ordered SrGa0.5Al0.5 (space group R3m, No. 160) was studied in optB88-vdW, where its average volume per atom equals 35.2 Å³/atom. Within HISS+SOC, AlBiHRb (space group P3m1, No. 156) is found to have an average volume per atom of 28.0 Å³/atom. Within PET-MAD-S 1.6 (machine-learned potential), brownmillerite In2O5Sr2 (space group Ima2, No. 46) (-0.8% uniaxial strain along [100]) is found to have an average volume per atom of 15.6 Å³/atom. When unstrained In2O5Sr2 (Ima2) is measured, the volume is 15.46 Å³/atom (diffraction). Within HSE, AlAs2Ga3Sb2 (space group Fmm2, No. 42) is found to have an average volume per atom of 25.9 Å³/atom. TaNbV3Al (space group R3m) was studied in BEEF-vdW, where its average volume per atom equals 15.3 Å³/atom. AsGaMgO (space group Pca21, No. 29) was studied in HSE, where its average volume per atom equals 16.9 Å³/atom. Al2BiGa3P4 (space group R3m, No. 160) was studied in MACE-MPA-0 (machine-learned potential), where its average volume per atom equals 22.7 Å³/atom. ordered Ga0.125Al0.875As (space group P3m1, No. 156) was studied in PET-OMAD-S (machine-learned potential), where its average volume per atom equals 22.9 Å³/atom. Cu2InAlSe4 (space group I-4) (+0.75% biaxial strain in the (001) plane) was studied in SevenNet-l3i5+D3(BJ) (machine-learned potential), where its average volume per atom equals 22.9 Å³/atom. Within MACE-MPA-0+D3(BJ) (machine-learned potential), orthorhombic AgCNS (space group Pnnm, No. 58) (-3% biaxial strain in the (001) plane) is found to have an average volume per atom of 19.9 Å³/atom. In the lab, unstrained AgCNS (Pnnm) shows a volume of 20.16 Å³/atom (diffraction). HgZnSe2 (space group R3m) was studied in HSE, where its average volume per atom equals 26.2 Å³/atom. Within r²SCAN+rVV10, TaNb2VC4 (space group P3m1) is found to have an average volume per atom of 12.2 Å³/atom. Within GGA-PBEsol, germanium disulfide (GeS2) (space group I-42d, No. 122) (at 6 GPa) is found to have an average volume per atom of 19.3 Å³/atom. Experiment gives GeS2 (I-42d) at ambient pressure a volume of 22.88 Å³/atom (diffraction). HfMoP3Ta (space group R3, No. 146) was studied in GGA-PBEsol, where its average volume per atom equals 15.6 Å³/atom. CaCs2F2H2 (space group I4/mmm, No. 139) (at 2 GPa) was studied in PET-MAD-S 1.6+D3(BJ) (machine-learned potential), where its average volume per atom equals 20.7 Å³/atom. CaMgO5Zn3 (space group Imm2, No. 44) was studied in GGA-PBEsol, where its average volume per atom equals 12.8 Å³/atom.